[DFT-PBEsol] CdGa4P4Se (R3m, #160), uniaxial [0001] strain of +0.5% (remark: without LO-TO splitting): highest optical phonon frequency at Γ = 365 cm^-1
[r2SCAN+D4] Ac3O4Br (P4/mmm, #123): calculated energy band gap = 2.84 eV
[DD-r2SCANH] ordered Ba0.5Ca0.5S (R-3m, #166), (0001) biaxial strain, ε = -0.8%: calculated minimum direct energy gap = 4.273 eV
[DFT-PBEsol] Nb2TaMo (Cmm2, #35): lowest Γ-point phonon frequency excluding acoustic modes (imaginary reported as negative) = 89.88 cm^-1, total EPC strength λ = 0.608, mean free path le of conduction electrons at 300 K = 5.523 nm
[optB88-vdW] NiTe (R3m): DOS within ~0.2 eV of EF = 0.587 states/eV per atom
[r2SCAN+D3(BJ)] wurtzite AlN: lowest Γ-point phonon frequency excluding acoustic modes (imaginary reported as negative) = 249.5 cm^-1, mean high-frequency relative permittivity = 4.186, directionally averaged long-wavelength refractive index = 2.046, birefringence Δn (ne − no) = 0.047 [observed: electronic permittivity 4.6, refractive index 2.15 (wurtzite, 300 K, infrared)]
[DFT (LDA)] VCr3Se3S3 (P1) (remark: not the ground state): net magnetic moment μ = 1.09 μB per atom
[Stillinger-Weber (force field)] CdZn6Se7 (R3m): V/N = 23.4 Å^3/atom
[DFT-r2SCAN] ZrAu2Ga (I4/mmm, #139): ΔEf = -0.47 eV per atom
[DFT-PBEsol] CoAlGe (P4/nmm, #129): lowest Γ-point phonon frequency excluding acoustic modes (imaginary reported as negative) = 140.3 cm^-1
[r2SCAN+SOC] ordered Sr1.75Ca0.25As (R3m, #160): calculated energy band gap = 0.00 eV
[DFT-HSE06] Si4C3Ge (I-42m, #121): calculated minimum direct energy gap = 0.810 eV
[DFT-HSE06] BeCu2SnTe4 (I-4, #82): calculated energy band gap = 0.89 eV
[HSE12s] TiPt3 (I4/mmm, #139) (remark: without LO-TO splitting): highest optical phonon frequency at Γ = 185 cm^-1
[DFT-PBEsol] LaPd2Sn (R-3m) (remark: without LO-TO splitting): highest optical phonon frequency at Γ = 175 cm^-1
[DFT-r2SCAN] MoSi2-type Cr2Al: lowest Γ-point phonon frequency excluding acoustic modes (imaginary reported as negative) = 228.2 cm^-1
[DFT-PBEsol] ordered Mg0.25Zn0.75Se0.5Te0.5 (P3m1, #156), (0001) biaxial strain, ε = -1.2% (remark: without LO-TO splitting): highest optical phonon frequency at Γ = 309 cm^-1
[DFT-PBEsol] Ta2GeB (P6_3/mmc, #194): V/N = 14.5 Å^3/atom
[DFT-HSE06] Tl2HfBr2I4 (C2/m): V/N = 40.7 Å^3/atom
[DFT-PBEsol] CuAuAg4 (C2/m, #12) (remark: without LO-TO splitting): highest optical phonon frequency at Γ = 193 cm^-1
[PET-OMat-S (machine-learned potential)] BaAg2Te2 (P-3m1, #164): ΔEf = -0.77 eV per atom
[DFT-PBEsol] MgMnAu3Sn (R3m, #160) (remark: not the ground state): DOS within ~0.4 eV of EF = 0.537 states/eV per atom, spin polarisation of the electronic states near the Fermi level = -37.08 %, Γ-point frequency of the computational cell's topmost phonon branch = 254.4 cm^-1, largest local magnetic moment (spin contribution) = 3.943 μ_B
[DFT-r2SCAN] Mg2TaN3 (C2/c, #15): lattice parameter a = 9.464 Å, b = 6.158 Å, c-axis lattice parameter = 5.682 Å, theoretical density = 6.138 g/cm³, average nearest-neighbor distance = 2.008 Å, interaxial angle β in the conventional cell = 117.4 °
[DFT-r2SCAN] TaVCN (P-3m1, #164) (remark: doubtful): ρ(300 K) = 79.9 uOhm cm
[WC] K2ThSnSe2S2 (P2/m, #10) (remark: doubtful): directionally averaged hole effective mass (harmonic mean) = 0.510 mₑ
[MACE-MPA-0+D3(BJ) (machine-learned potential)] Sb4Se3 (R-3m, #166), uniaxial [1-100] strain of -1% (remark: without LO-TO splitting): highest optical phonon frequency at Γ = 178 cm^-1
[DFT (LDA)] CuZnIn (F-43m, #216): V/N = 16.9 Å^3/atom
[DFT-PBEsol] Cs2AgRhH6 (P-3m1, #164): bulk modulus B = 21 GPa
[DFT-PBEsol] pyrochlore Sc2Si2O7, 4 GPa: V/N = 8.9 Å^3/atom [observed: Sc2Si2O7 (C2/m) at ambient pressure: volume 11.47 Å³/atom (diffraction)]
[DFT-r2SCAN] ordered K0.5Rb0.5MgBi (P4mm, #99) (remark: without LO-TO splitting): highest optical phonon frequency at Γ = 249 cm^-1
[r2SCAN+SOC] TiZn2 (P-3m1, #164): ΔEf = -0.16 eV per atom
[rev-vdW-DF2] Pb4CGe3 (P-4m2, #115), (001) biaxial strain, ε = +1.5% (remark: without LO-TO splitting): highest optical phonon frequency at Γ = 341 cm^-1